Y3MgPt4Sb4 (yttrium magnesium platinum antimonide) (P-43m) | r²SCAN | cell volume per atom 23.2 Å³/atom
Ti6Cd2Cu (Fmmm), +0.75% uniaxial strain along [010] | HSE06 | cell volume per atom 17.4 Å³/atom
InGaAs2 (indium gallium arsenide) (Cm) | PBEsol | cell volume per atom 25.3 Å³/atom
SnPb3C2Ge2 (Pmm2) | PBEsol | cell volume per atom 23.9 Å³/atom
Ta3MoSnP3 (Amm2) | PBEsol | cell volume per atom 16.4 Å³/atom
SrRu2GeAs (I4mm) | PET-OMat-S (machine-learned potential) | cell volume per atom 19.7 Å³/atom
Cs2BaMg2S4 (cesium barium magnesium sulfide) (C2/m) | r²SCAN | cell volume per atom 31.8 Å³/atom
K2TeO4 (I-42m) | SevenNet-0+D3(BJ) (machine-learned potential) | cell volume per atom 26.0 Å³/atom; vs measured: K2TeO4 (Pnma): volume = 18.52 Å³/atom (diffraction)
InGa2Sb3 (indium gallium antimonide) (I-4m2), at 1 GPa | r²SCAN | cell volume per atom 30.3 Å³/atom
SbNO (Cc) | PBEsol | cell volume per atom 20.1 Å³/atom
BaSrAl2Ga2O8 (P-3), -0.5% biaxial strain in the (0001) plane | PET-MAD-S 1.6 (machine-learned potential) | cell volume per atom 13.9 Å³/atom
Sn2GePb5 (R3m) | PET-OMat-S (machine-learned potential) | cell volume per atom 39.2 Å³/atom
Zr2N (zirconium nitride) (I41/amd) | SevenNet-0 (machine-learned potential) | cell volume per atom 16.8 Å³/atom
intermetallic Sr2Pd3 (Immm) | AM05 | cell volume per atom 22.8 Å³/atom
ZnP2 (zinc phosphide) (P63/mmc) | HISS+SOC | cell volume per atom 15.6 Å³/atom; vs measured: ZnP2 (P43212): volume = 19.82 Å³/atom (diffraction)
GdAlTe2 (P1) | r²SCAN | cell volume per atom 27.3 Å³/atom
SrPt2B2N (I4/mmm), at 5 GPa | r²SCAN | cell volume per atom 12.8 Å³/atom
CuHg2GaTeS3 (P1) | GAM | cell volume per atom 26.3 Å³/atom
Mg4Bi6O13 (magnesium bismuth oxide) (Amm2) | PBEsol | cell volume per atom 15.3 Å³/atom
NaK2I3 (sodium potassium iodide) (I4/mmm) | PBEsol | cell volume per atom 39.8 Å³/atom
Hg4SSeTe2 (I-42m), +1.2% uniaxial strain along [110] | HSE06 | cell volume per atom 31.6 Å³/atom
In3AsSb2 (Imm2) | r²SCAN | cell volume per atom 32.9 Å³/atom
HfZr3Se6Te2 (P3m1), +0.75% biaxial strain in the (0001) plane | rVV10 | cell volume per atom 27.6 Å³/atom
intermetallic Ni3Ag (Pmm2) | HISS (remark: doubtful: the cell isn't fully relaxed) | cell volume per atom 13.9 Å³/atom